DFT results

Sc₂ZrZnCu₂Al₃ (Amm2) was studied in r²SCAN+SOC, where its volume per atom equals 17 A^3/atom.
Within SevenNet-l3i5 (machine-learned potential), YScAg₂Ge₂ (P3m1) is found to have a volume per atom of 20 A^3/atom.
ordered InAs₀.₂₅P₀.₇₅ (Cm) was studied in hybrid DFT (HSE06), where its volume per atom equals 26 A^3/atom.
Experiment gives TaPt2 (Cmcm) a volume of 15.90 Å³/atom (diffraction). TaPt₂ (Immm) was studied in MS-PBEl, where its volume per atom equals 16 A^3/atom.
LaAg₄Zn (Cmmm) was studied in SCAN+rVV10, where its volume per atom equals 20 A^3/atom.
LaYV2O8 (I-4m2) (at 9 GPa) was studied in r²SCAN+SOC, where its volume per atom equals 13 A^3/atom.
ordered Si₀.₇₅Ge₀.₂₅S (Cm) was studied in HSE06+D3(BJ), where its volume per atom equals 22 A^3/atom.
In experiments on WO3 (P21/c) at ambient pressure, the volume is 13.24 Å³/atom (diffraction). β-tungstic oxide (Pbcn) (at a pressure of 3 GPa) was studied in DFT (PBEsol), where its volume per atom equals 13 A^3/atom.